Formula; Symmetry; Case; measured; Functional; Remark; Result
CoNi2Zn; R-3m; -; -; r²SCAN; doubtful; mean atomic volume 11.1 Å³ per atom
tetragonal PtPdCuSn; I-4m2; Ag on the Pt site, substituted fraction x = 1/8; -; PBEsol; -; electronic density of states near the Fermi level (within about 0.4 eV) 0.381 states/eV per atom
orthorhombic Ga5NPAs3 (010) surface; Imm2; 7.6 Å thick film; -; MACE-MPA-0+D3(BJ) (machine-learned potential); -; surface energy γ 0.73 J/m2
SrRhNiGa2; I-4m2; -; -; PBEsol; -; "elastic stiffness c33 105.4 GPa; elastic stiffness c44 46.47 GPa; Hill-averaged Poisson ratio 0.281; polycrystalline longitudinal sound velocity 4.347 km/s; S-wave velocity of the polycrystalline material 2.397 km/s; Debye temperature derived from elastic moduli 302.8 K"
monoclinic Y2CuAl3; Cm; -; -; HSE06; -; electronic density of states near the Fermi level (within about 0.2 eV) 0.521 states/eV per atom
monoclinic In6TeS2Se3; Cm; 2D slab, 1-layer slab; -; HSE06+D3(BJ); doubtful; conduction band minimum below the vacuum level 3.99 eV
GaAl2As3; Pm; -; -; PET-MAD-S 1.6 (machine-learned potential); -; bulk modulus B 67 GPa
Zr3TiO8; Cmmm; -; -; LDA; doubtful: it includes the strain energy of another functional's geometry; E_f -3.62 eV atom⁻¹
SrCaNI; R-3m; (11-20) surface, 5.8 Å film; -; HISS; -; ionization potential (IP) 3.60 eV
tetragonal Ca4PdAg; P4/mmm; neutral Pd vacancy, vs. pure elements, 24 atoms/cell; -; rev-vdW-DF2; doubtful: it includes the strain energy of another functional's geometry; E_f 2.14 eV
La2SeF2Cl2; R-3m; sheet, 1 layer; -; rev-vdW-DF2; -; calculated band gap 2.71 eV
hexagonal Sc3GaO (10-10) surface; P6_3/mmc; 5.3 Å thick film; -; r2SCAN+rVV10; -; work function Φ 4.03 eV
hexagonal Zr3Co2Cu3 (10-10) surface; P-62m; 17.0 Å thick film; -; r²SCAN; -; electronic density of states near the Fermi level (within about 0.2 eV) 0.826 states/eV per atom
tetragonal Ti2Ag (101) surface; I4/mmm; 5.6 Å thick film; -; r²SCAN; -; "average nearest-neighbour interatomic distance 2.755 Å; film thickness measured between the outermost atomic centers 4.297 Å; shortest interatomic distance d_min 2.675 Å"
monoclinic MnAuO3; P2_1/m; neutral H in an interstitial position, 30-atom supercell; -; HSE06; not the ground state; "calculated largest energy gap near the Fermi level 1.185 eV; calculated energy gap between occupied and unoccupied states 0.500 eV; total magnetic moment per cell 25 μB; maximum local spin moment 3.953 μB"
As2Se3; -; S substituting for Se (3-fold site) in a sheet, 1 in 27; -; LDA; -; conduction band minimum below the vacuum level 4.72 eV
rhombohedral Pd2Te3 (10-11) surface; R-3c; 8.6 Å thick film; -; PBEsol; -; work function Φ 4.89 eV
orthorhombic Cs2HfBr2Cl3I; Fmm2; -; -; vdW-DF-cx; -; "harmonic mean of the directional hole effective masses 0.764 m_e; ΔH_mix relative to Cs2HfBr5I (I4mm) and Cs2HfCl5I (I4mm) 3.195 meV atom⁻¹"
tetragonal La2PdGa (110) surface; P4/mmm; 10.3 Å thick film; -; PBEsol; -; surface energy γ 0.88 J/m2
V3WCo4Ge4; Pm; -; -; r2SCAN+rVV10; -; mean atomic volume 12.6 Å³ per atom
wolframite InTaO4; P2/c; -; a = 4.826, b = 5.775, c = 5.155 Å (wolframite, powder XRD, on the paper's own axes); r²SCAN; -; "cell parameter a 4.848 Å; lattice parameter b 5.811 Å; unit cell dimension c 5.179 Å; mass per unit volume 8.190 g/cc; average nearest-neighbour interatomic distance 1.967 Å; β (conventional cell) 91.30 degrees"
Mg2Pd4Sn3; -; (001) film, about 9 Å thick ({0001} on the underlying hexagonal axes); -; MVS; -; electronic density of states near the Fermi level (within about 0.2 eV) 0.651 states/eV per atom
monoclinic Ga2Al6As5Sb3; Cm; -; -; optB88-vdW; -; calculated energy gap between occupied and unoccupied states 0.131 eV
orthorhombic MoW3Ru10Cu2; Imm2; -; -; r²SCAN; -; average distance d_avg from Mo to the 12 nearest atoms 2.692 Å
cubic BeO; Pm-3n; neutral O vacancy, oxygen-rich, 48 atoms/cell; -; r²SCAN; -; E_f 7.40 eV
tetragonal CaY2In9; P4/mmm; neutral O in an interstitial position, 24-atom supercell; -; r²SCAN; -; electronic density of states near the Fermi level (within about 0.4 eV) 0.392 states/eV per atom
TlBr; Cmcm; neutral Tl vacancy, 24-atom cell; -; r2SCAN+rVV10; -; maximum host-atom displacement 0.192 Å
tetragonal Mo2CoNi (100) surface; I4/mmm; 3.7 Å thick film; -; SCAN+rVV10; doubtful; electronic density of states near the Fermi level (within about 0.2 eV) 0.967 states/eV per atom
tetragonal Ba2MgAg2; P4/mbm; neutral Ag interstitial, vs. pure elements, 30 atoms/cell; -; HSE06; doubtful: it includes the strain energy of another functional's geometry; E_f 0.33 eV
rhombohedral BaReF6 (11-20) surface; R-3m; 11.2 Å thick film; -; HSE06; -; net magnetic moment μ 0.38 μB per atom
tetragonal Mn3Au4 (110) surface; I4/mmm; 9.3 Å thick film; -; PBEsol; not the ground state; surface energy γ 1.19 J/m2
hexagonal Sc6AgTe2 (10-10) surface; P-62m; 6.7 Å thick film; -; HSE06; doubtful: it includes the strain energy of another functional's geometry; surface energy γ 0.91 J/m2